DFT results

DFT (LDA) run on Co3FeSi2 (space group C2/m) finished: electronic DOS in a window of about ±0.2 eV centered on the Fermi energy = 1.055 states/eV per atom, near-EF spin polarization = -46.88 %, maximum local spin moment = 2.199 Bohr magnetons
DFT (LDA) run on AgClH2O (space group Pmma), +1% biaxial strain in the (001) plane finished: electron effective mass m* = 0.35 m₀
PET-OMat-S (machine-learned potential) run on Fe2N3NaSr2 (space group Cc) finished: GH = 30.31 GPa, E_Hill = 77.49 GPa, Poisson's ratio (Hill) = 0.278, longitudinal wave velocity of the polycrystalline aggregate = 4.684 km/s, transverse acoustic velocity vT in polycrystalline form = 2.597 km/s, ΘD (elastic) = 340.0 K
PBEsol+SOC run on ZnCN2 (space group P63/mmc) finished: electron effective mass m* = 0.46 m₀
DFT (r2SCAN) run on Mn2SnGe (space group I4mm), +1% biaxial strain in the (001) plane finished: electronic DOS in a window of about ±0.2 eV centered on the Fermi energy = 0.680 states/eV per atom, average electron speed at the Fermi level = 1.315 10⁵ m/s, energy relative to the unstrained structure = 2.542 meV/atom, average in-plane normal stress (+ tensile, − compressive) = 2.629 GPa
MACE-MPA-0 (machine-learned potential) run on eta-Cu2In (space group P63/mmc) finished: cell volume per atom = 15.5 Å³ per atom
DFT (LDA) run on Mo4WAl (space group C2/m), -2% biaxial strain in the (001) plane finished: electronic DOS in a window of about ±0.2 eV centered on the Fermi energy = 0.557 states/eV per atom
DFT (PBEsol) run on I6LaNaTl2 (space group R3) finished: ΔHf = -1.26 eV per atom
DFT (PBEsol) run on Ba2BrNaO6 (space group Fm-3m) finished: GH = 52.21 GPa, E_Hill = 131.3 GPa, elastic tensor component C11 = 163.1 GPa, elastic tensor component C12 = 53.99 GPa, elastic tensor component C44 = 50.72 GPa
CHGNet 0.3.0 (machine-learned potential) run on cubic sodium selenoantimonate finished: cell volume per atom = 27.1 Å³ per atom; vs experiment: volume = 26.38 Å³/atom (diffraction)
rVV10 run on C6H4Te4 (space group P21/c) finished: B0 = 13 GPa
PBEsol+DMFT run on NbPdSi (space group Pnma), +1% uniaxial strain along [100] finished: largest screened d-shell local moment in the paramagnetic phase = 0.109 Bohr magnetons, largest equal-time local magnetic moment of any d shell = 1.741 Bohr magnetons, quasi-particle mass in units of the bare band mass = 1.102